1. RbAsF6 (rubidium hexafluoroarsenate) [R-3m, #166]: DD-r2SCANH with spin-orbit coupling calculated band gap 12.49 eV
2. HgAl2S4 [Fd-3m, #227]: HSE calculated band gap 2.37 eV
3. Cu2GeSe3 [Cc]: HSE calculated band gap 0.61 eV [expt.: band gap 0.81 eV (300 K, optical absorption edge)]
4. Rb2NiH6 [Fm-3m, #225]: r2SCAN+rVV10 calculated band gap 3.70 eV
5. BaMnO3 [P-6m2]: HSE calculated band gap 3.53 eV
6. CsSmTe2 [R-3m, #166]: GGA-PBE (remark: 4f levels left out) calculated band gap 1.29 eV
7. PbO (lead(II) oxide) [P213, #198]: HSE calculated band gap 3.17 eV [expt.: PbO (phase not stated): band gap 2.8 eV]
8. HfNF [R-3m, #166]: DD-r2SCANH with spin-orbit coupling calculated band gap 4.23 eV
9. LiYSn [P63mc, #186]: GGA-PBE calculated band gap 0.00 eV
10. Li9Pd2O4F5 [Immm, #71]: r2SCAN+rVV10 calculated band gap 2.13 eV
11. TaNI2 [Imm2, #44]: HSE calculated band gap 0.79 eV
12. NaMnVO4 [Cc, #9]: PBE+U calculated band gap 2.79 eV